First-principles data

With HSE06, we obtain for Sr24FeIr7O48 [P-1] a calculated energy band gap of 0.28 eV.
Calculations on NdNi2Al5 [Immm] with r2SCAN yield a shear modulus G of 67 GPa and a modulus of elasticity in tension of 166 GPa.
With r2SCAN, we obtain for CaNi2Sn [Pmma] a calculated energy band gap of 0.00 eV.
With r2SCAN, we obtain for the GaTi8N4 (310) surface [I4/m] (remark: on (310), next to Ti) a kinetic barrier to dissociation of surface-bound H2 with the r2SCAN meta-GGA of 0.01 eV, a r2SCAN dissociative adsorption energy of H2 (adjacent fragments) of -2.45 eV and an ETS for H2 dissociation in r2SCAN of -0.54 eV.
With HSE06, we obtain for Sr3Lu4O9 [R3] a calculated energy band gap of 4.97 eV.
Calculations on Ti10VBi5 [I422] with r2SCAN yield a formation enthalpy of -0.18 eV per atom.
Calculations on AgAl31O48 [R3] with r2SCAN yield a formation enthalpy of -3.18 eV per atom.
In the lab, Ba2MgSi2O7 (C2/c) shows a bulk modulus of 85 GPa (high-pressure synchrotron X-ray diffraction). Calculations on monoclinic Ba2MgSi2O7 with r2SCAN yield a B0 of 82 GPa.
Calculations on Ba8La15TiO32 [C2/m] with HSE06 yield a density ρ of 5.55 g/cm3 and an energy relative to competing phases of 39 meV atom⁻¹.
Calculations on OsRh36Sn23 [R3] with r2SCAN yield a B0 of 162 GPa.
Calculations on the (110) surface of Fe3Co4 [I4/mmm] with RPBE yield an O adsorption energy (RPBE) of -0.35 eV, a C adsorption energy (RPBE) of 1.66 eV and a difference in energy of adsorption (C minus O) at the GGA-RPBE level of 2.01 eV.
Calculations on the Hg(OH)F (010) surface [P212121] with HSE06, as a correction to r2SCAN+rVV10 yield an ionisation potential at the HSE06 level of 7.61 eV and an electron affinity (EA) from the HSE06 hybrid functional of 4.90 eV.
Calculations on the Ti3Se4 (11-20) surface [P63/m] with r2SCAN yield an E_surf of 0.55 J/m².
With HSE06 (on a learned potential's structures, which DFT didn't relax again where its forces were small, with any size correction from that potential's own relaxations, and in HSE06's lattice), we obtain for La2MgNiO6 [R-3] a copper interstitial migration energy along the most favorable pathway (HSE06) of 0.775 eV.
With r2SCAN, we obtain for the ordered Hf0.5Ti0.5O2 (102) surface [P21212] an E_surf of 1.21 J/m².
With HSE06, we obtain for RbAu3Se2 [P-3m1] a calculated lowest direct bandgap of 2.54 eV and a bandgap calculated with spin–orbit coupling (SOC) of 1.72 eV.
With r2SCAN+rVV10, we obtain for CoC2N4H2 [Pnnm] (remark: the magnetic order is undecided) a maximum local moment m_max of 2.53 μ_B, a saturation magnetisation μ_0M_s of 0.39 T and a FM stabilisation energy against the most favourable competing order of 3 meV per magnetic atom.
Calculations on HfNiAs [Pnma] with HSE06 yield a calculated energy band gap of 0.00 eV.
Calculations on Ag2S3 [Fdd2] with HSE06 yield a volume per atom of 25.6 Å³/atom.
With r2SCAN+rVV10, we obtain for GdSiBr [P-3m1] a shear modulus G of 16 GPa and a modulus of elasticity in tension of 41 GPa.
With r2SCAN+rVV10, we obtain for CsTl4Bi2 [Pnnm] a formation enthalpy of -0.16 eV per atom.
Calculations on Ca3Al2P4 [C2/c] with DD-r2SCANH yield a bandgap difference (lowest direct − fundamental, DD-r2SCANH) of 0.00 eV.
With r2SCAN, we obtain for MoPt5 [C2/m] a shear modulus G of 101 GPa and a modulus of elasticity in tension of 271 GPa.
With HSE06, we obtain for MnAs2O6 [P-31m] a magnetization M of 0.00 μB per atom.